Relaxed structures from a DFT study of Ti on La's site in LaAlO3 (R-3c)

They can include metastable forms and reference structures, such as a clean host or a free molecule. Learned potentials proposed many of the starting structures, and made any amorphous part.

A periodic cell (Al16La15O48Ti, charge -3, net moment 2 μB), relaxed in DD-RSH-CAM with forces of up to 0.27 eV/Å left:
80
Lattice="-5.3688 3.0997 8.7405 -5.3688 -3.0997 -8.7405 0 -6.1993 8.7405" pbc="T T T"
Al -5.369 -3.088 -8.706
Ti -5.192 -3.775 -5.715
Al -8.013 -1.561 -4.378
Al -2.75 -1.563 -4.387
O -5.223 -4.495 -3.504
O -6.775 -2.266 -3.182
O -4.017 -2.071 -3.094
Al -5.374 -3.074 -2.254
O -6.704 -4.069 -1.241
La -5.366 -6.189 -1.074
O -4.024 -3.889 -1.137
La -8.042 -1.544 -1.111
La -2.696 -1.544 -1.104
O -5.521 -1.64 -0.942
Al -8.042 -4.654 -0.008
O -5.207 -7.61 0.928
O -7.887 -3.002 0.952
O -2.539 -3.003 0.955
O -6.708 -5.408 1.092
La -5.351 -3.107 1.08
O -9.409 -0.784 1.112
O -3.996 -0.755 1.084
O -4.029 -5.229 1.192
O -6.716 -0.572 1.224
O -1.282 -0.597 1.289
Al -5.368 -6.234 2.208
Al -8.03 -1.547 2.167
Al -2.664 -1.525 2.198
O -9.417 -2.513 3.121
O -6.746 -7.046 3.183
O -4.019 -2.489 3.152
O -3.983 -6.865 3.279
La -8.035 -4.677 3.278
La -2.694 -4.655 3.278
O -6.719 -2.302 3.277
O -1.324 -2.322 3.266
La -5.355 0.013 3.285
O -5.515 -4.698 3.383
O -8.311 -0.095 3.397
O -2.894 -0.084 3.42
Al -5.367 -3.088 4.368
Al -0.011 -3.122 4.385
O -2.505 -6.097 5.349
O -5.22 -1.462 5.34
La -5.376 -6.214 5.418
O -7.935 -6.091 5.357
La -2.668 -1.528 5.438
O -6.734 0.753 5.448
O -4.026 -3.865 5.466
O -9.406 -3.845 5.474
La -8.066 -1.531 5.457
O -6.722 -3.688 5.574
O -1.337 -3.678 5.603
O -4.049 0.954 5.587
Al -5.373 -0.004 6.547
Al -8.056 -4.644 6.562
Al -2.687 -4.647 6.564
O -9.397 -5.603 7.542
O -4.035 -5.599 7.513
O -6.705 -0.955 7.53
O -6.713 -5.426 7.647
La -5.361 -3.124 7.636
O -4.024 -0.784 7.644
O -1.357 -5.438 7.675
O -8.198 -3.189 7.772
O -2.828 -3.204 7.794
O -5.529 1.458 7.772
Al -5.363 -6.189 8.739
Al -8.057 -1.553 8.728
O -5.194 -4.559 9.713
O -6.71 -2.329 9.837
La -5.387 -0.057 9.783
La -2.627 -4.662 9.893
La -8.083 -4.633 9.86
O -4.02 -2.149 9.962
Al -5.367 -3.113 10.931
O -6.714 -4.079 11.891
O -4.034 -3.873 12.025
O -5.526 -1.653 12.158
La -5.379 -3.12 14.208
